Q: What does SCAN give for rhombohedral intermetallic Fe<sub>3</sub>Sn<sub>2</sub> (R-3m, #166)?
A: The DOS near E<sub>F</sub> (about ±0.2 eV) is 0.465 states/eV per atom, the spin polarisation near the Fermi level is -14.93 % and the maximum spin magnetic moment on a single atom is 2.413 μ_B.
As measured, Fe3Sn2 (R-3m) has an ordered moment of 2.1 μB (single crystal, for Fe, 5 K, saturation magnetization per Fe).

Task: estimate the r²SCAN result for tetragonal magnesium lanthanum silicide MgLa<sub>6</sub>Si (P4/mmm, #123).
Answer: DOS near E<sub>F</sub> (about ±0.2 eV) 1.337 states/eV per atom